First-principles data

Q: What does PBEsol give for LaHgSbO in P4/nmm?
A: The DOS near E_F (about ±0.2 eV) is 0.066 states/eV per atom, the elastic stiffness coefficient c11 is 118.3 GPa, the elastic stiffness coefficient c12 is 52.91 GPa, the elastic stiffness coefficient c13 is 43.02 GPa, the elastic stiffness coefficient c33 is 65.84 GPa and the elastic stiffness coefficient c44 is -4.25 GPa.

Task: estimate the r²SCAN result for HgPb3S4 in P-43m, cubic.
Answer: volume per atom 33.2 Å3/atom

Task: estimate the MACE-MPA-0+D3(BJ) (machine-learned potential) result for SrMgTi2O6 in Fm-3m, cubic.
Answer: θ_D^el 696.8 K

Task: estimate the PET-OMat-S (machine-learned potential) result for CSiGe2 in Pmm2, orthorhombic (remark: doubtful: it relaxed to a cell whose proportions differ from the given one's by over 8%).
Answer: ΔH_f 0.39 eV atom⁻¹

Task: estimate the r²SCAN result for CdBeSSe in Pmn21, orthorhombic (under biaxial strain of +2.4% in the (001) plane).
Answer: strain energy 9.849 meV/atom and mean in-plane stress σ_∥ (positive = tensile) 3.053 GPa

Q: What does M06-SX give for Sc6AlSnC2 in Fm-3m (remark: doubtful: it includes the strain energy of another functional's geometry)?
A: The mixing enthalpy with respect to Pm-3m Sc3AlC and Pm-3m Sc3SnC is -17.60 meV/atom.

Q: What does GFN1-xTB (tight binding) give for Ge2Sn5Si in Cmm2 (-3% biaxial strain in the (001) plane) (remark: doubtful: it relaxed to a cell whose proportions differ from the given one's by over 8%)?
A: The volume per atom is 29.6 Å3/atom.

Task: estimate the HSE06+BSE result for LiYCl4 in C2/m, monoclinic (-1% [010] uniaxial strain).
Answer: binding energy of the lowest Q = 0 exciton 1.218 eV and 589 nm refractive index with excitonic contributions included 1.883

Task: estimate the r²SCAN result for Ag2In in Cmcm, orthorhombic (under biaxial strain of -1.5% in the (001) plane) (remark: doubtful: the k-mesh, or the interpolation on it, may be too coarse).
Answer: lattice strain perpendicular to the (001) planes 1.620 %

Task: estimate the PBEsol result for AgCuIn2 in I4/mmm.
Answer: ΔH_f 0.10 eV atom⁻¹

Task: estimate the PET-MAD-S 1.6+D3(BJ) (machine-learned potential) result for LaSc2Br3At6 in Cm, monoclinic.
Answer: ΔH_f -1.50 eV atom⁻¹

Task: estimate the AM05 result for Cs2CdZnF6 in Fm-3m, cubic.
Answer: volume per atom 16.6 Å3/atom

Q: What does r²SCAN give for BaAg2AuZn in I4mm, tetragonal?
A: The computed E_gap is 0.00 eV.

Task: estimate the HISS result for Zn3WN4 in I-42m, tetragonal.
Answer: lowest optical-branch frequency at the BZ center (negative for an imaginary mode) 157.8 cm^-1

Task: estimate the r²SCAN result for Mg2HfTiO6 in R3, rhombohedral.
Answer: lowest optical-branch frequency at the BZ center (negative for an imaginary mode) 192.7 cm^-1, ε_∞ (isotropic average) 4.333, n_∞ (orientational average) 2.082 and birefringence (n_e − n_o) -0.050

Task: estimate the r2SCAN+SOC result for Zn4SnTe5 in I4/mmm, tetragonal (remark: doubtful: it includes the strain energy of another functional's geometry).
Answer: ΔH_f -0.20 eV atom⁻¹

Task: estimate the r2SCAN+rVV10 result for ordered BaI0.5Cl1.5 in Cm, monoclinic.
Answer: lowest optical-branch frequency at the BZ center (negative for an imaginary mode) 25.61 cm^-1

Task: estimate the PBEsol result for Ta2TiN3 in P63/mmc, hexagonal.
Answer: lowest optical-branch frequency at the BZ center (negative for an imaginary mode) 68.54 cm^-1, phonon resistivity ρ_ph perpendicular to c at T = 300 K 33.88 μΩ·cm, phonon resistivity ρ_ph parallel to c at T = 300 K 62.27 μΩ·cm, electron-phonon coupling constant λ 0.541 and electron mean free path λ (300 K) 3.947 nm

Q: What does PBEsol give for Mo5Pt in Cmmm, orthorhombic?
A: The volume per atom is 15.3 Å3/atom.

Task: estimate the rev-vdW-DF2 result for Cd3Zn2Se3STe in Cm, monoclinic (+2% [010] uniaxial strain, lateral dimensions fixed).
Answer: strain energy 2.466 meV/atom and uniaxial stress (+ tensile, − compressive) 1.416 GPa

Q: What does PET-OMAD-S (machine-learned potential) give for TaGeSi in Fdd2?
A: The volume per atom is 15.1 Å3/atom.

Task: estimate the r2SCAN+D3(BJ) result for TiRhSn in P63/mmc, hexagonal.
Answer: volume per atom 16.5 Å3/atom

Task: estimate the r²SCAN result for Zn2GeO4 in I-42m, tetragonal (using the Zn2SiO4 cell parameters).
Answer: static dielectric constant κ 6.9
As measured, unstrained Zn2GeO4 (R-3) has a static permittivity of 7.02 (polycrystal, infrared dispersion analysis).

Q: What does vdW-DF3-opt2 give for KIrTe2 in P63/mmc, hexagonal?
A: The volume per atom is 28.2 Å3/atom.